## BaMg2Bi2 (space group I4/mmm)
HSE results
computed largest E_g near the Fermi energy: 0.602 eV
computed HOMO-LUMO gap: 0.602 eV

## Ba2UCu2S5 (space group C2/m), neutral copper on the sulfur site (site 1 of 3), 30 atoms/cell
HISS results
remark: doubtful: the moment doesn't fit the electron count, so bands are partly filled on this k-mesh
computed largest E_g near the Fermi energy: 1.256 eV
computed HOMO-LUMO gap: 0.000 eV
total spin moment per cell: 6.5 μB
highest spin moment of any atom: 1.967 μB

## Cu2ZnSiSe3Te (space group Cm), neutral selenium vacancy (site 1 of 2), 32 atoms/cell
HSE12s results
computed largest E_g near the Fermi energy: 1.444 eV
computed HOMO-LUMO gap: 1.444 eV

## wurtzite-stannite Cu2HgGeS4 (space group Pmn21), silicon dopant on a germanium site, substituted fraction x = 1/4
r2SCAN0 results
computed largest E_g near the Fermi energy: 2.289 eV
computed HOMO-LUMO gap: 2.289 eV
experiment: undoped Cu2HgGeS4 (high-temperature orthorhombic, Pmn21): band gap = 1.6 eV

## ilmenite-type LiNbO3 (space group R-3), Si substituting for O, 1 in 24
rSCAN results
computed largest E_g near the Fermi energy: 2.357 eV
computed HOMO-LUMO gap: 1.081 eV
experiment: LiNbO3 (R3c): optical gap = 3.9 eV (single crystal, 298 K, approximate, absorption edge near 320 nm, undoped, unreduced)

## HgCr2O4 (space group I41/amd)
LDA results
computed largest E_g near the Fermi energy: 0.320 eV
computed HOMO-LUMO gap: 0.320 eV

## Sr2SnO4 (space group Cmce), vanadium dopant on a tin site, substituted fraction x = 1/4
TASK results
remark: doubtful
computed largest E_g near the Fermi energy: 2.098 eV
experiment: undoped Sr2SnO4 (Cmce): optical gap = 4.6 eV (roughly, at an unstated temperature, by optical absorption)

## RbKS (space group Pnma)
HSE results
computed largest E_g near the Fermi energy: 3.295 eV
computed HOMO-LUMO gap: 3.295 eV

## Sc4C3 (space group I-43d)
PBE0 results
computed largest E_g near the Fermi energy: 1.723 eV
computed HOMO-LUMO gap: 1.723 eV

## BaHf2O5 (space group C2/m), arsenic dopant on an oxygen site (site 3 of 8), substituted fraction x = 1/30
HISS results
computed largest E_g near the Fermi energy: 2.495 eV
computed HOMO-LUMO gap: 2.495 eV
total spin moment per cell: 1 μB
highest spin moment of any atom: 0.443 μB

## ordered Mg0.5Hg0.5S (space group Cm)
HSE results
computed largest E_g near the Fermi energy: 2.044 eV
computed HOMO-LUMO gap: 2.044 eV

## Li3PS4 (space group Pmn21)
HSE results
computed largest E_g near the Fermi energy: 3.946 eV
computed HOMO-LUMO gap: 3.946 eV